DFT results

sodium thallium chromium chloride NaTl2CrCl6 in #164, (10-10) slab, 11.9 Å thin film by TASK -> maximum atom-resolved spin moment 3.191 μ_B
Ga4SiO8 in #12, (001) slab, 22.6 Å thin film by HISS (remark: doubtful: it includes the strain energy of another functional's geometry) -> surface energy γ 1.61 J m⁻²
Mg-Pd-Al compound Mg3Pd4Al in #139, neutral vacancy on the Al sublattice, 32-atom supercell by r2SCAN+D3(BJ) -> mean density of states in a window of roughly ±0.4 eV centred on E_F 0.344 states/eV per atom
GaAl4P2As3 in #160, (11-20) slab, 5.9 Å thin film by GGA-PBEsol -> surface energy γ 0.90 J m⁻²
Al4NP2As in #25, neutral vacancy on the P sublattice (site 2 of 2), 32-atom supercell, referenced to the pure elements by GGA-PBEsol -> formation energy 3.20 eV
Ti3VC2N2 in C2/m, (010) surface, 6.0 Å film by mBEEF -> vacuum work function 3.84 eV
Ga2AlAsSb2 in #6, Ga-site Si (site 3 of 4), site fraction 1/8 by r2SCAN+rVV10+SOC (remark: doubtful: it includes the strain energy of another functional's geometry) -> substitutional energy 1.44 eV
magnesium molybdenum indium oxide Mg2MoInO6 in #146 by r2SCAN+D3(BJ)-ATM -> maximum atom-resolved spin moment 0.621 μ_B
Mn2CuGe in P4/mmm, neutral Mn-on-Ge antisite, 32-atom cell by PBEsol+DMFT -> maximum dynamically screened moment of a d shell in the paramagnetic state 3.429 μ_B, largest equal-time local magnetic moment of any d shell 3.620 μ_B
zirconium gold carbide Zr2AuC in #194, neutral vacancy on the Zr sublattice, 32-atom supercell, referenced to the pure elements by MACE-MPA-0 (machine-learned potential) -> formation energy 3.93 eV
rubidium vanadium fluoride Rb2VF4 in #139, neutral vacancy on the F sublattice (next to 1 V), 28-atom supercell, referenced to the pure elements by r2SCAN+rVV10 -> formation energy 6.44 eV
2H-SiC in P63mc by GGA-PBEsol -> bulk modulus B 224 GPa; vs expt.: SiC (zinc-blende (B3, 3C), F-43m): bulk modulus 221 GPa (powder, 300 K, in situ synchrotron XRD)
In-Bi compound InBi in #187, (11-20) slab, 8.6 Å thin film by HSE (remark: doubtful) -> mean density of states in a window of roughly ±0.2 eV centred on E_F 0.433 states/eV per atom
Ti-Ta-Ru compound Ti3TaRu4 in #123 by PET-MAD-S 1.6 (machine-learned potential) -> elastic stiffness coefficient c44 79.17 GPa, Poisson's ratio (Voigt–Reuss–Hill average) 0.258, longitudinal sound speed in the polycrystalline material 5.274 km s⁻¹, S-wave velocity of the polycrystalline material 3.011 km s⁻¹, Debye temperature derived from elastic moduli 404.7 K
Zr2Ti2GeSi in #99, neutral antisite Ti on the Zr sublattice (next to 1 Ge and 4 Si), 24-atom supercell by MGGAC -> mean density of states in a window of roughly ±0.4 eV centred on E_F 0.760 states/eV per atom
Mn-Cu-Zn-Al compound MnCu4ZnAl2 in #123, Al-site Cd (next to 8 Cu and 4 Mn), site fraction 1/8 by optPBE-vdW -> mean density of states in a window of roughly ±0.4 eV centred on E_F 0.394 states/eV per atom, DOS spin polarization near E_F -24.48 %, net μ_spin per cell 12.85 μ_B, maximum atom-resolved spin moment 3.196 μ_B